r²SCAN run on YInN2 (space group I41/amd) finished: volumetric mass density = 7.005 g/cm³, mean distance to the closest neighbouring atom = 2.313 Å, lattice parameter a = 4.853 Å, c = 9.329 Å, mean distance between the yttrium site and the 6 closest atoms = 2.408 Å
r²SCAN run on AlScO3 (space group P21/m) finished: volumetric mass density = 3.723 g/cm³, mean distance to the closest neighbouring atom = 1.847 Å, lattice parameter a = 5.385 Å, lattice constant b = 3.571 Å, c = 5.750 Å, conventional unit-cell parameter β = 104.6 °; vs observed: AlScO3 (perovskite, Pnma): density 4.28 g/cm³
HSE06 run on Li2CaSiSe4 (space group I-4) finished: volumetric mass density = 3.158 g/cm³, mean distance to the closest neighbouring atom = 2.433 Å, lattice parameter a = 6.008 Å, c = 11.59 Å, mean distance between the calcium site and the 4 closest atoms = 2.825 Å
r²SCAN run on Hg4SSe2Te (space group I-42m) finished: volumetric mass density = 7.750 g/cm³, mean distance to the closest neighbouring atom = 2.636 Å, lattice parameter a = 6.221 Å, c = 12.40 Å, average nearest-neighbor distance around Hg (CN = 4) = 2.693 Å
r²SCAN run on Ba2AsTaO6 (space group Fm-3m) finished: volumetric mass density = 7.294 g/cm³, mean distance to the closest neighbouring atom = 2.196 Å, lattice parameter a = 8.294 Å, mean distance between the arsenic site and the 6 closest atoms = 2.156 Å
r²SCAN run on zinc-blende MgSe (space group F-43m) finished: volumetric mass density = 3.261 g/cm³, mean distance to the closest neighbouring atom = 2.575 Å, lattice parameter a = 5.947 Å, d_min(Mg–any atom) = 2.575 Å; vs observed: MgSe (phase not stated): density 4.21 g/cm³
r²SCAN+D3(BJ) run on VTeSe (space group P2/m) finished: volumetric mass density = 6.157 g/cm³, mean distance to the closest neighbouring atom = 2.567 Å, average nearest-neighbor distance around Te (CN = 3) = 2.702 Å, average nearest-neighbor distance around Se (CN = 3) = 2.506 Å
r²SCAN run on Cs2Ag2TiS4 (space group C222) finished: volumetric mass density = 4.283 g/cm³, mean distance to the closest neighbouring atom = 2.631 Å, lattice parameter a = 6.077 Å, lattice constant b = 13.88 Å, c = 6.045 Å, mean distance between the cesium site and the 18 closest atoms = 3.962 Å
r²SCAN run on CaAu2O4 (space group I41/a) finished: volumetric mass density = 9.091 g/cm³, mean distance to the closest neighbouring atom = 2.072 Å, lattice parameter a = 6.011 Å, c = 10.07 Å, mean distance between the calcium site and the 8 closest atoms = 2.502 Å; vs observed: a = 5.987, c = 10.043 Å (diffraction)
r²SCAN run on Cs2Rb2Li2BiSb (space group Pm) finished: volumetric mass density = 3.823 g/cm³, mean distance to the closest neighbouring atom = 3.265 Å, lattice parameter a = 6.884 Å, lattice constant b = 6.627 Å, c = 7.693 Å, conventional unit-cell parameter β = 104.8 °
r²SCAN run on Y4RuZn3 (space group P4/mmm) finished: volumetric mass density = 6.202 g/cm³, mean distance to the closest neighbouring atom = 3.026 Å, lattice parameter a = 3.513 Å, c = 14.17 Å, mean distance between the zinc site and the 8 closest atoms = 3.079 Å
r²SCAN run on SrSn4S5 (space group Immm) finished: volumetric mass density = 4.739 g/cm³, mean distance to the closest neighbouring atom = 2.912 Å, lattice parameter a = 4.154 Å, lattice constant b = 5.867 Å, c = 20.78 Å, average nearest-neighbor distance around S (CN = 6) = 2.937 Å
r²SCAN run on Pd5Pb7 (space group I4mm) finished: volumetric mass density = 11.79 g/cm³, mean distance to the closest neighbouring atom = 2.811 Å, lattice parameter a = 9.126 Å, c = 6.705 Å, average distance from the Pb site to its first coordination shell = 3.021 Å
r²SCAN run on Ga2AlB2N5 (space group R3m) finished: volumetric mass density = 4.763 g/cm³, mean distance to the closest neighbouring atom = 1.709 Å, lattice parameter a = 2.940 Å, c = 36.06 Å, average distance from the N site to its first coordination shell = 1.793 Å
r²SCAN run on NbNiIrPt (space group Pmmm) finished: volumetric mass density = 15.66 g/cm³, mean distance to the closest neighbouring atom = 2.685 Å, lattice parameter a = 3.781 Å, lattice constant b = 3.814 Å, c = 3.961 Å, mean distance between the niobium site and the 12 closest atoms = 2.724 Å
r²SCAN run on CdMgZn3S2Te3 (space group Cm) finished: volumetric mass density = 4.856 g/cm³, mean distance to the closest neighbouring atom = 2.464 Å, lattice parameter a = 13.96 Å, lattice constant b = 4.249 Å, c = 10.29 Å, conventional unit-cell parameter β = 119.1 °
PBEsol run on Y2Co2Cu (space group Immm) finished: volumetric mass density = 7.031 g/cm³, mean distance to the closest neighbouring atom = 2.522 Å, lattice parameter a = 4.065 Å, lattice constant b = 5.225 Å, c = 7.988 Å, mean distance between the cobalt site and the 10 closest atoms = 2.720 Å
r²SCAN run on NbNiCuAl (space group P63mc) finished: volumetric mass density = 7.295 g/cm³, mean distance to the closest neighbouring atom = 2.478 Å, lattice parameter a = 4.073 Å, c = 7.675 Å, mean distance between the niobium site and the 14 closest atoms = 2.811 Å
r²SCAN run on Mg2Hf3GeO10 (space group Cm) finished: volumetric mass density = 6.718 g/cm³, mean distance to the closest neighbouring atom = 1.964 Å, lattice parameter a = 10.14 Å, lattice constant b = 3.894 Å, c = 10.23 Å, conventional unit-cell parameter β = 91.39 °
HSE06 run on ScAl4AgSe8 (space group R3m) finished: volumetric mass density = 4.694 g/cm³, mean distance to the closest neighbouring atom = 2.491 Å, lattice parameter a = 7.608 Å, c = 18.90 Å, average nearest-neighbor distance around Sc (CN = 4) = 2.653 Å, average nearest-neighbor distance around Al (CN = 4) = 2.519 Å
r²SCAN run on InAl4P3As2 (space group I-4m2) finished: volumetric mass density = 3.448 g/cm³, mean distance to the closest neighbouring atom = 2.424 Å, lattice parameter a = 3.985 Å, c = 28.24 Å, mean distance between the aluminum site and the 4 closest atoms = 2.407 Å
r²SCAN run on AgAu5In2 (space group I4/mmm) finished: volumetric mass density = 14.90 g/cm³, mean distance to the closest neighbouring atom = 2.921 Å, lattice parameter a = 6.138 Å, c = 7.821 Å, average nearest-neighbor distance around Ag (CN = 12) = 2.970 Å, average nearest-neighbor distance around Au (CN = 12) = 2.970 Å
HSE06 run on NaSr2AsO (space group P4/mmm) finished: volumetric mass density = 4.217 g/cm³, mean distance to the closest neighbouring atom = 2.588 Å, lattice parameter a = 4.997 Å, c = 4.561 Å, mean distance between the sodium site and the 2 closest atoms = 2.280 Å
PBEsol run on K2S (space group Fm-3m) finished: volumetric mass density = 1.875 g/cm³, mean distance to the closest neighbouring atom = 3.165 Å, lattice parameter a = 7.310 Å, mean distance between the potassium site and the 4 closest atoms = 3.165 Å; vs observed: density 1.81 g/cm³ (287 K), a = 7.39 Å (fluorite, X-ray diffraction)
PBEsol run on ErCu4Zn (space group F-43m) finished: volumetric mass density = 9.535 g/cm³, mean distance to the closest neighbouring atom = 2.593 Å, lattice parameter a = 6.974 Å, mean distance between the erbium site and the 16 closest atoms = 2.925 Å
r²SCAN run on TiNbCN (space group P-3m1) finished: volumetric mass density = 6.441 g/cm³, mean distance to the closest neighbouring atom = 2.180 Å, lattice parameter a = 3.020 Å, c = 10.89 Å, mean distance between the niobium site and the 6 closest atoms = 2.261 Å
r²SCAN+rVV10 run on Zr3Se3S2Te (space group P1) finished: volumetric mass density = 4.976 g/cm³, mean distance to the closest neighbouring atom = 2.640 Å, lattice parameter a = 6.549 Å, lattice constant b = 6.550 Å, c = 7.303 Å, mean distance between the zirconium site and the 6 closest atoms = 2.686 Å
r²SCAN run on Sr4TeSe3 (space group P4/mmm) finished: volumetric mass density = 4.544 g/cm³, mean distance to the closest neighbouring atom = 3.136 Å, lattice parameter a = 4.525 Å, c = 12.76 Å, mean distance between the tellurium site and the 6 closest atoms = 3.232 Å
HSE06 run on Na2YBiTe2Se2 (space group P2/m) finished: volumetric mass density = 5.309 g/cm³, mean distance to the closest neighbouring atom = 3.010 Å, lattice parameter a = 7.494 Å, lattice constant b = 4.289 Å, c = 7.760 Å, conventional unit-cell parameter β = 108.3 °
r²SCAN+D3(BJ) run on ScCl3 (space group R-3) finished: volumetric mass density = 2.441 g/cm³, mean distance to the closest neighbouring atom = 2.487 Å, lattice parameter a = 6.355 Å, c = 17.66 Å, average nearest-neighbor distance around Cl (CN = 2) = 2.487 Å; vs observed: density 2.39 g/cm³ (rhombohedral, 298 K, X-ray density), a = 6.38, c = 17.79 Å (hexagonal)
r²SCAN run on SrNb2Si2C (space group P4/mmm) finished: volumetric mass density = 5.239 g/cm³, mean distance to the closest neighbouring atom = 2.383 Å, lattice parameter a = 4.300 Å, c = 5.857 Å, mean distance between the niobium site and the 2 closest atoms = 2.150 Å
r²SCAN run on Ti2CdN (space group Cmcm) finished: volumetric mass density = 6.543 g/cm³, mean distance to the closest neighbouring atom = 2.216 Å, lattice parameter a = 3.028 Å, lattice constant b = 17.45 Å, c = 4.267 Å, average distance from the Ti site to its first coordination shell = 2.090 Å